DFT results

ScBCO, sheet by GGA-PBEsol (remark: doubtful) → EA 4.29 eV
TiMnO2Br2, sheet by GGA-PBE → ΔE_f -1.90 eV per atom
HgPSe2 (space group R-3m) by PET-OMat-S (machine-learned potential) → G_Hill 13.63 GPa, polycrystalline Young's modulus (Hill) 37.92 GPa, stiffness matrix element C11 96.18 GPa, stiffness matrix element C12 38.94 GPa, stiffness matrix element C13 43.96 GPa, stiffness matrix element C33 78.38 GPa
tetragonal Ti2LaKO6 (space group P4/mmm) by MACE-MPA-0 (machine-learned potential) → frequency of the lowest Γ-point optical mode (negative values denote imaginary frequencies) -73.35 cm⁻¹
tetragonal Al4AsSb3 (space group I-42m), +2.4% biaxial strain in the (001) plane, other dimensions held by GGA-PBEsol (remark: without LO-TO splitting) → highest optical phonon frequency at Γ 328 cm⁻¹
hexagonal ReMo2WS8 (space group P-6m2), +2.4% biaxial strain in the (0001) plane, other dimensions held by DFT-LDA → density of states within about 0.4 eV of the Fermi energy 0.261 states/eV per atom
Mg3CuZn2O6 (space group P3m1) by MACE-MPA-0 (machine-learned potential) → G_Hill 37.83 GPa, polycrystalline Young's modulus (Hill) 103.2 GPa, stiffness matrix element C11 191.8 GPa, stiffness matrix element C12 112.1 GPa, stiffness matrix element C13 96.69 GPa, stiffness matrix element C33 154.0 GPa
tetragonal BiTl (space group P4/mmm) by r2SCAN+rVV10 → density of states within about 0.4 eV of the Fermi energy 0.466 states/eV per atom, highest zone-center phonon frequency of the computed cell 69.42 cm⁻¹
cubic Pt2TiZn (space group Fm-3m) by r2SCAN meta-GGA → ΔE_f -0.82 eV per atom
monoclinic Ba4SbNbS8 (space group C2/m) by SevenNet-l3i5 (machine-learned potential) (remark: without LO-TO splitting) → highest optical phonon frequency at Γ 334 cm⁻¹
orthorhombic Co3Ir (space group Cmmm), +1.5% biaxial strain in the (001) plane by GGA-PBEsol → calculated VBM–CBM gap 0.00 eV
tetragonal PbF4 (space group I4/mmm), at 8 GPa by PBE+D3(BJ) (remark: without LO-TO splitting) → highest optical phonon frequency at Γ 607 cm⁻¹
trigonal SnZrSe4 (space group P-3m1), -1% biaxial strain in the (0001) plane by rev-vdW-DF2 → calculated VBM–CBM gap 0.19 eV
RuCu2Al6 (space group I4/mmm), -1.5% biaxial strain in the (001) plane by GGA-PBEsol → density of states within about 0.2 eV of the Fermi energy 0.390 states/eV per atom, mean in-plane stress σ_∥ (positive = tensile) -2.397 GPa
δ-AuSn (space group P63/mmc) by DFT-LDA (remark: doubtful: it includes the strain energy of another functional's geometry) → ΔE_f -0.08 eV per atom [experiment: formation enthalpy -30.45 kJ/mol (Δ, 273 K)]
tetragonal SrNa2GeS4 (space group I-42m), -3% uniaxial strain along [001] by GGA-PBEsol → average volume per atom 23.2 Å³ per atom [experiment: unstrained SrNa2GeS4 (R3c): volume 23.15 Å³/atom (296 K, diffraction)]